crystal & symmetry & case & method & remark & result & measured \\
\hline
CoZr$_{3}$Ni$_{2}$Si$_{3}$ & #156 & -3% biaxial strain parallel to (0001) & GGA-PBEsol & - & DOS within ~0.2 eV of E$_{F}$ 0.507 states/eV per atom & - \\
TiSiS$_{4}$ & #115 & - & PBE+D3(BJ) & doubtful & ε$_{∞}$ (isotropic average) 7.003; n$_{avg}$ (long-wavelength limit, mean over directions) 2.646 & - \\
NiCuIn & P3m1 & - & SevenNet-0 (machine-learned potential) & - & volume per atom 15 Å³/atom & - \\
MnP-type PtGe & Pnma & -2% uniaxial strain along [010] & GGA-PBEsol & - & DOS within ~0.2 eV of E$_{F}$ 0.238 states/eV per atom; energy difference ΔE with respect to the unstrained lattice 1.878 meV/atom; uniaxial stress σ (positive in tension) -1.982 GPa & - \\
zinc-blende InP & - & - & RPBE & without LO-TO splitting & highest-frequency Γ mode without LO–TO splitting 274 cm-1 & highest zone-centre phonon = 305 cm⁻¹ (zinc blende, single crystal, 300 K, Raman scattering) \\
PtNiSi & F-43m & - & GGA-PBE & without LO-TO splitting & highest-frequency Γ mode without LO–TO splitting 354 cm-1 & - \\
SnGeTe$_{2}$ & #8 & - & PET-OMat-S (machine-learned potential) & - & E$_{f}$ -0.2 eV atom⁻¹ & - \\
CuGaCr$_{2}$Se$_{6}$ & #146 & uniaxial strain ∥ [0001]: -0.5% & GGA-PBEsol & - & magnetization M 0.4 μB per atom & - \\
L10 PtPd & - & -0.75% biaxial strain parallel to (001) & EAM (force field) & without LO-TO splitting & highest-frequency Γ mode without LO–TO splitting 195 cm-1 & - \\
NbZrSi$_{4}$ & #22 & under an applied pressure of 2.5 GPa & RPBE & - & DOS within ~0.2 eV of E$_{F}$ 0.223 states/eV per atom & - \\
MoO$_{3}$-II & - & uniaxial strain ∥ [010]: -0.5% & rev-vdW-DF2 & - & maximum first-shell Mo–neighbour separation r$_{max}$ 1.942 Å; average lateral strain 0.235 % & - \\
A15 V$_{3}$Au & - & - & TPSS & doubtful: it includes the strain energy of another functional's geometry & E$_{f}$ 0.0 eV atom⁻¹ & - \\
LaBiAl2O6 & P-3m1 & - & PBEsol0 & - & calculated direct band gap 4.333 eV & - \\
Cd$_{2}$Hg$_{3}$S$_{3}$Se$_{2}$ & #160 & - & DFT-LDA & doubtful: it includes the strain energy of another functional's geometry & E$_{f}$ -0.4 eV atom⁻¹ & - \\
Ge2Y2Te5 & P-3m1 & - & PBE0@PBE & - & calculated energy gap 1.9 eV & - \\
L12 Ni$_{3}$Si & - & - & GGA-PBEsol & - & Fermi velocity averaged over the Fermi surface 1.676 10⁵ m/s; Drude plasma energy ħω_p averaged over directions 1.835 eV; (ρλ)_avg over directions 24.49 10⁻¹⁶ Ω m² & - \\
BaInO$_{2}$I & #63 & - & r²SCAN+D3(BJ) & - & volume per atom 25 Å³/atom & - \\
Mg$_{2}$SSe & #166 & -2.4% biaxial strain parallel to (11$\bar{2}$0) & mBJ & - & orientationally averaged effective hole mass (harmonic average) 0.495 m₀ & - \\
SnGe$_{4}$Te$_{5}$ & #8 & +1.2% biaxial strain parallel to (001) & r²SCAN & - & maximum first-shell Te–neighbour separation r$_{max}$ 3.403 Å; strain along the (001) plane normal -1.417 % & - \\
Sc$_{5}$InN$_{6}$ & #12 & - & r²SCAN & - & volume per atom 12 Å³/atom & - \\
LiNi$_{3}$O$_{2}$F$_{6}$ & #14 & - & PBE+U & - & volume per atom 11 Å³/atom & - \\
CoNi$_{2}$Si$_{6}$ & #71 & +0.75% biaxial strain parallel to (001) & GGA-PBEsol & - & a-axis length 3.808 Å; cell length b 5.390 Å; unit-cell parameter c 11.26 Å; crystal density 4.957 g/cm³; mean nearest-neighbour distance 2.307 Å; d$_{min}$(Si–first shell) 2.297 Å & - \\
Al$_{4}$Se$_{3}$S & #156 & - & PET-MAD-S 1.6+D3(BJ) (machine-learned potential) & - & K$_{0}$ 31 GPa & - \\
Ga5AlAs6 & P3m1 & +1.2% biaxial strain in the (0001) plane & GGA-PBEsol & - & orientationally averaged effective hole mass (harmonic average) 0.070 m₀; energy difference ΔE with respect to the unstrained lattice 3.023 meV/atom; direction-averaged in-plane stress σ$_{ip}$ (positive for tension) 1.855 GPa & - \\
InTe & I4/mcm & - & PET-OMAD-S (machine-learned potential) & - & volume per atom 31 Å³/atom & InTe (Fm-3m): volume = 29.22 Å³/atom (diffraction) \\
Sn$_{3}$S$_{4}$Se$_{2}$ & - & 2D sheet & GGA-PBE & doubtful & VBM depth below vacuum 6.3 eV & - \\
gamma-Sn$_{3}$N$_{4}$ & - & under an applied pressure of 9 GPa & GGA-PBE & - & CBM effective mass 0.11 m₀ & - \\
CdZn3S2Se2 & P3m1 & -1.2% uniaxial strain along [1-100] & GGA-PBE & - & a-axis length 3.981 Å; unit-cell parameter c 13.33 Å; crystal density 4.775 g/cm³; mean nearest-neighbour distance 2.434 Å; d$_{min}$(Se–first shell) 2.458 Å; maximum first-shell Se–neighbour separation r$_{max}$ 2.598 Å & - \\
MgAl & #166 & uniaxial strain ∥ [1$\bar{1}$00]: -3% & GGA-PBE & - & DOS within ~0.2 eV of E$_{F}$ 0.401 states/eV per atom; Fermi velocity averaged over the Fermi surface 12.24 10⁵ m/s; energy difference ΔE with respect to the unstrained lattice 4.401 meV/atom; uniaxial stress σ (positive in tension) -2.388 GPa & - \\
NiCdO$_{4}$ & #38 & - & DFT-LDA & - & E$_{f}$ -0.7 eV atom⁻¹ & - \\
GaAlNP & R3m & - & PET-MAD-S 1.6 (machine-learned potential) & - & volume per atom 15 Å³/atom & - \\
InGa2N3 & I-4m2 & +2% uniaxial strain along [001] & PET-OMat-S (machine-learned potential) & - & volume per atom 13 Å³/atom & - \\